Simulation summary

Mo1 W2 (No. 164), (10-10) face, 11.6 Å thin film; GGA-PBEsol; surface energy: 3.7 J/m2
Zn5S3SeTe (Imm2), (100) surface, 6.0 Å film; GGA-PBE; ionization energy: 5.1 eV
3R-niobium diselenide, 2D sheet, number of layers: 1; DFT-LDA (remark: doubtful: it includes the strain energy of another functional's geometry); formation energy: -0.8 eV/atom
3C-silver; MACE-MPA-0 (machine-learned potential); shear modulus (Hill average): 26.23 GPa; Young's modulus (Hill average): 71.15 GPa; elastic constant C11: 100.3 GPa; elastic constant C12: 73.51 GPa; elastic constant C44: 40.99 GPa; Poisson's ratio (Hill average): 0.356; vs experiment: shear modulus 27 GPa (approximate), Young's modulus 83 GPa (fcc), C11 124 GPa (single crystal, 300 K), C12 89.7 GPa (single crystal, 293 K, isothermal), C44 46.12 GPa (single crystal, 293 K, adiabatic), Poisson's ratio 0.38 (fcc)
GaTe, neutral Ga vacancy in a sheet, 36-atom cell; GGA-PBEsol; work function: 5.2 eV
alpha-molybdenum diboride, (10-11) face, 8.2 Å thin film; GGA-PBEsol; surface energy: 1.4 J/m2
Al1 N4 Sc1 Y2 (No. 160), (11-20) face, 6.5 Å thin film; DFT-LDA; calculated smallest direct gap: 1.476 eV
C2 Na2 Pd1 (No. 164), B dopant on a C site, (0001) biaxial strain ε_∥ = -2% (ordered-cell indexing), 1 of 12 sublattice sites; GGA-PBE; net spin moment of the cell: 1 μB; largest spin moment on one atom: 0.298 μB
Al3 Co1 Ni1 Rh2 Ti1 (No. 38); PET-OMat-S (machine-learned potential); bulk modulus: 170 GPa
SiGe5N8 (Pm), neutral Ge vacancy (site 4 of 5), 42-atom cell, from the pure elements; r2SCAN+D3(BJ) (remark: doubtful: it includes the strain energy of another functional's geometry); formation energy: 9.1 eV
Fe2 Ni1 (No. 67); DFT-LDA; density of states within about 0.2 eV of the Fermi level: 1.156 states/eV per atom; spin polarisation near the Fermi level: 3.82 %; largest spin moment on one atom: 2.237 μB
tantalum pentoxide (Ta2O5) (No. 65), (010) face, 19.7 Å thin film; GGA-PBE; surface energy: 0.6 J/m2